We ran PET-OMat-S (machine-learned potential) on BaSrRu2O6 (Imm2) (-0.75% uniaxial strain along [001]) and found that its volume is 13 Å³ per atom.
When Al4Cu3Ru (P4/mmm) is calculated with DFT-r2SCAN, the bulk modulus is 156 GPa.
When Cd12Gd3Mg (P-6m2) is calculated with PET-OMat-S (machine-learned potential) (remark: without LO-TO splitting), the top optical phonon is 152 cm⁻¹.
When Ir2Mo5Ti (P-4m2) (+3% uniaxial strain along [100]) is calculated with DFT-PBEsol, the volume is 15 Å³ per atom.
We ran PET-OMat-S (machine-learned potential) on SiGe7P16 (R-3) (remark: without LO-TO splitting) and found that its top optical phonon is 469 cm⁻¹.
When B2Mn2Sn (Cmmm) is calculated with PET-OMat-S (machine-learned potential), the volume is 11 Å³ per atom.
We ran rVV10 on NbSe3TeZr (Pm) (-3% biaxial strain in the (001) plane) and found that its density of states within about 0.4 eV of the Fermi level is 0.524 states/eV per atom, its energy relative to the unstrained cell is 18.24 meV/atom and its mean in-plane stress, positive in tension is -3.947 GPa.
When Hf2Ir3Ni4 (C2/m) is calculated with DFT-r2SCAN (remark: doubtful: it includes the strain energy of another functional's geometry), the energy of formation is -0.4 eV per atom.
When Cd3S2Te (Cm) (+4.5% biaxial strain in the (001) plane) is calculated with PBE0-1/3, the theoretical band gap is 2.6 eV.
We ran DFT-HSE06 on NbPt12Sb2Zr (I4/mmm) and found that its volume is 16 Å³ per atom.
When Nb2Pd (P4/nmm) is calculated with optB86b-vdW, the theoretical band gap is 0.0 eV.
When F6K2Mo (P-3m1) is calculated with WC+SOC, the density of states within about 0.2 eV of the Fermi level is 0.818 states/eV per atom and the largest spin moment on one atom is 1.204 μB.
When ZnAlPSe (R3m) is calculated with MACE-MPA-0 (machine-learned potential), the lowest optical phonon at the zone centre (negative if imaginary) is 76.99 cm⁻¹.
We ran DFT-HSE06 on Ni3Sb4Sr2 (P-4m2) (remark: doubtful: it includes the strain energy of another functional's geometry) and found that its energy of formation is -0.6 eV per atom.
We ran DFT-HSE06 on Al3Ga2N4P2Sc (Cm) and found that its theoretical band gap is 0.8 eV.
When N7Nb4Ti3 (R-3m) is calculated with DFT-r2SCAN, the density of states within about 0.4 eV of the Fermi level is 0.443 states/eV per atom.
When C14H4S12 (P-1) is calculated with HSE06+D3, the lattice constant a is 6.322 Å, the lattice constant b is 6.522 Å, the lattice constant c is 12.27 Å, the density is 1.909 g/cm³, the mean distance to the nearest neighbour is 1.432 Å and the shortest distance from H to its first shell of neighbours is 1.083 Å.
We ran DFT-HSE06 on Mo5Si2V (P-4m2) and found that its theoretical band gap is 0.0 eV.
When CdSiO3 (P21/c) (+2% uniaxial strain along [010], other dimensions held) is calculated with PBEsol+D3 (remark: doubtful), the hole mass (harmonic mean over directions) is 3.032 m_e.
When unstrained CuInTe2 (I-42d) is measured, the volume is 29.33 Å³/atom (diffraction). We ran DFT-r2SCAN on CuInTe2 (Pmn2_1) (-1.5% biaxial strain in the (001) plane) and found that its volume is 30 Å³ per atom.
We ran mBJ on SiC2N4 (Pn-3m) (remark: doubtful) and found that its hole mass (harmonic mean over directions) is 1.346 m_e.
We ran DFT-PBEsol on CoNbNi (Cmcm) and found that its volume is 13 Å³ per atom.
When C3Nb2Ta2Ti2 (C2/m) (-0.75% uniaxial strain along [100]) is calculated with DFT-PBEsol, the density of states within about 0.2 eV of the Fermi level is 0.459 states/eV per atom, the energy relative to the unstrained cell is 0.331 meV/atom and the uniaxial stress, positive in tension is -1.122 GPa.
When NaCl-type AsGa (on the lattice of GaP) is calculated with r2SCAN+SOC, the density of states within about 0.2 eV of the Fermi level is 0.439 states/eV per atom and the mean Fermi velocity is 9.804 10⁵ m/s.